Simulation summary

DFT-LDA predicts that Zr4NiGa (space group P4/mcc) has an electronic DOS in a window of about ±0.4 eV centered on the Fermi energy of 1.180 states/eV per atom.
HSE06 hybrid DFT predicts that ruthenium at the antimony position (Ru_{Sb}) in a sheet of AgSbGa2S5 (1 in 4) has a calculated largest eigenvalue gap in the neighborhood of the Fermi level of 0.302 eV and a calculated electronic gap between occupied and empty levels of 0.000 eV.
r2SCAN+D4 predicts that a neutral Cu vacancy (10-fold site) in CaCuO2 (space group Cmmm) (32-atom cell, from the pure elements) has an E_f of -0.25 eV.
r2SCAN meta-GGA predicts that a sheet of SnCl2 (space group C2/m) (2 layers) (remark: doubtful: the cells may differ in a second way, such as a distortion that only some of them made, so their differences needn't come from the stated change) has an ionization potential of 6.50 eV. In experiments on SnCl2 (Pnma), the ionisation energy is 6.6 eV (film, UPS).
r2SCAN+rVV10 predicts that a neutral Al interstitial in InAl3N4 (space group Amm2) (32-atom cell) has a calculated largest eigenvalue gap in the neighborhood of the Fermi level of 1.643 eV and a calculated electronic gap between occupied and empty levels of 0.000 eV.
r2SCAN+SOC predicts that a neutral palladium vacancy (V_{Pd}) in BiPdTi6 (space group Pm-3) (32-atom cell) has an electronic DOS in a window of about ±0.4 eV centered on the Fermi energy of 1.145 states/eV per atom.
DFT-LDA predicts that GaPdMg (space group P-62m) has an electronic DOS in a window of about ±0.2 eV centered on the Fermi energy of 0.360 states/eV per atom.
HSE06 hybrid DFT gives the (010) surface of EuI2 (space group P21/c) (8.1 Å film) a total magnetic moment per atom of 2.33 μ_B/atom.